Calculated properties

| Crystal | Space group | System | Method | Calculated band gap [eV] | expt. |
|---|---|---|---|---|---|
| Y₄Rh₂Au | R3̄m, rhombohedral | - | r2SCAN+SOC | 0.00 | - |
| NiAg₂Cu₄ | R3m, rhombohedral | (112̄0)-oriented surface, 5.3 Å thick film | WC | 0.00 | - |
| Nb₅Te₄ | I4/m, tetragonal | (110)-oriented surface, 14.5 Å thick film | DFT (PBEsol) | 0.00 | - |
| Ca₃Ni₂Ga₄ | C2/m, monoclinic | - | mBEEF | 0.00 | - |
| Ti2W3 | - | (0001) film, about 9 Å thick ({111} on the underlying cubic axes) | r2SCAN meta-GGA | 0.00 | - |
| AuGa | Pnma, orthorhombic | (110)-oriented surface, 6.2 Å thick film | DFT-LDA | 0.00 | bulk AuGa (B31, Pnma): band gap 0 eV (a metal, no gap) |
| Au3Ag2 | P4/m | - | HSE06 hybrid DFT | 0.00 | - |
| Ag₃AsS₄ | Pmn2₁, orthorhombic | (100)-oriented surface, 7.7 Å thick film | HSE06 hybrid DFT | 2.66 | - |
| PdAu5InSb | Amm2 | - | HSE06 hybrid DFT | 0.00 | - |
| Ta4W | I4/m | (100) surface, 10.9 Å film | HSE06 hybrid DFT | 0.00 | - |
| 12H-CdI2 | P-3m1 | sheet, 2 layers | r2SCAN+D3(BJ) | 2.79 | CdI2 (P63mc): band gap 3.2 eV (an indirect gap, at an unstated temperature, by optical absorption, on a single crystal) |
| Mg₂RuGa | P6₃/mmc, hexagonal | (101̄0)-oriented surface, 3.7 Å thick film | PBEsol+DMFT | 0.00 | - |